Computed values

Q: What does DFT (PBEsol) give for neutral fluorine in an interstitial position in Sc2Ga2AlN5 (R3m, rhombohedral) (40-atom cell)?
A: The calculated E_LUMO − E_HOMO is 0.000 eV.

Q: What does B1WC give for neutral nitrogen in an interstitial position in SrCaSi (P31m, trigonal) (27-atom cell) (remark: doubtful)?
A: The calculated E_LUMO − E_HOMO is 0.153 eV.

Q: What does r2SCAN-L give for neutral hydrogen in an interstitial position in HgMnO3 (R-3, rhombohedral) (30-atom cell)?
A: The calculated E_LUMO − E_HOMO is 0.337 eV.

Q: What does HSE06 hybrid DFT give for dolerophanite (Cu2SO5)?
A: The calculated E_LUMO − E_HOMO is 3.050 eV and the max. atomic spin moment ms is 0.778 μB.
Measurements on Cu2SO5 (C2/m) find an ordered moment of 0.86 μB (monoclinic dolerophanite, for Cu, 1.5 K, neutron powder diffraction).

Task: estimate the HSE06+D3(BJ) result for Cl substituting for S in In4Se3S (P63mc) (1 in 6) (remark: doubtful: a missing or small moment may come from starting with too little spin, or none).
Answer: calculated E_LUMO − E_HOMO 0.000 eV

Q: What does r2SCAN meta-GGA give for a neutral vacant tin site (site 2 of 7) in Sn7Ge9 (P3m1, trigonal) (48-atom cell)?
A: The calculated E_LUMO − E_HOMO is 0.000 eV.

Task: estimate the HSEsol result for a germanium dopant on an aluminum site in InAlS2 (Ima2, orthorhombic) (1 in 8).
Answer: calculated E_LUMO − E_HOMO 0.520 eV, total magnetization of the cell 0.999 μB and max. atomic spin moment ms 0.182 μB

Q: What does r2SCAN meta-GGA give for a neutral tellurium antisite on the mercury site (next to 2 S and 2 Te) in Hg3STe2 (Cm, monoclinic) (36-atom cell)?
A: The calculated E_LUMO − E_HOMO is 0.000 eV.

Task: estimate the HSE06 hybrid DFT result for a neutral vacant germanium site (site 3 of 9) in Sn4Ge9Si3 (P1, triclinic) (32-atom cell).
Answer: calculated E_LUMO − E_HOMO 0.000 eV

Task: estimate the DFT (PBEsol) result for a neutral N-on-P antisite (next to 4 Ga) in Ga3Al2N2P3 (I-4m2) (50-atom cell).
Answer: calculated E_LUMO − E_HOMO 0.000 eV

Q: What does SG4 give for Ga6Al2AsSb7 (P3m1)?
A: The calculated E_LUMO − E_HOMO is 0.000 eV.

Q: What does DFT (PBEsol) give for a bismuth dopant on an antimony site (site 1 of 2) in In7P2As2Sb3 (I-4m2, tetragonal) (1 in 6)?
A: The calculated E_LUMO − E_HOMO is 0.000 eV.

Task: estimate the DFT (PBEsol) result for a neutral gallium antisite on the arsenic site (site 1 of 4) in In4Ga3P3As4 (Cm, monoclinic) (42-atom cell) (remark: doubtful: it relaxed to a cell whose proportions differ from the given one's by over 8%).
Answer: calculated E_LUMO − E_HOMO 0.000 eV

Q: What does MS-PBEl give for stannite copper cadmium germanium selenide?
A: The calculated E_LUMO − E_HOMO is 0.020 eV.

Q: What does HSE06+D3(BJ) give for a phosphorus dopant on a sulfur site (site 3 of 5) in ZrTi4S10 (P-3m1, trigonal) (1 in 30)?
A: The calculated E_LUMO − E_HOMO is 0.000 eV and the calculated largest gap near EF is 0.323 eV.

Q: What does optPBE-vdW give for Cd2Sn4Zn2O7N (P1) (far pair)?
A: The calculated E_LUMO − E_HOMO is 0.074 eV.

Q: What does r2SCAN+D3(BJ) give for SrLa2RuO6 (R-3, rhombohedral)?
A: The calculated E_LUMO − E_HOMO is 0.702 eV.

Task: estimate the HSE06 hybrid DFT result for a neutral Ga vacancy (site 4 of 6) in Ga3NPAs (P3m1) (36-atom cell).
Answer: calculated E_LUMO − E_HOMO 0.000 eV and max. atomic spin moment ms 0.823 μB

Task: estimate the BEEF-vdW result for a phosphorus dopant on a sulfur site (site 2 of 2) in Mo4S2SeTe5 (P3m1, trigonal) (1 in 6).
Answer: calculated E_LUMO − E_HOMO 0.000 eV

Task: estimate the HSE06+D3(BJ) result for a zirconium dopant on a bismuth site (site 1 of 3) in Sc2Bi3SbTe9 (Cm, monoclinic) (16.7% Zr).
Answer: calculated E_LUMO − E_HOMO 0.760 eV, total magnetization of the cell 1 μB and max. atomic spin moment ms 0.608 μB

Q: What does HSE06 hybrid DFT give for an arsenic dopant on a selenium site (site 2 of 6) in MgCd2Se3 (Cm, monoclinic) (1 in 12)?
A: The calculated E_LUMO − E_HOMO is 0.000 eV.

Q: What does B1WC give for an erbium dopant on a gadolinium site in zircon-type gadolinium vanadate (1 in 6)?
A: The calculated E_LUMO − E_HOMO is 2.818 eV, the total magnetization of the cell is 38 μB and the max. atomic spin moment ms is 6.830 μB.

Q: What does RS-DDH give for a scandium dopant on a tin site in ilmenite cadmium metastannate (R-3, rhombohedral) (1 in 8)?
A: The calculated E_LUMO − E_HOMO is 0.000 eV, the total magnetization of the cell is 1 μB and the max. atomic spin moment ms is 0.169 μB.

Q: What does DD-RSH-CAM give for Cl substituting for F (6-fold site) in Cs2NaAuF6 (I4/mmm) (1 in 18)?
A: The calculated E_LUMO − E_HOMO is 6.178 eV.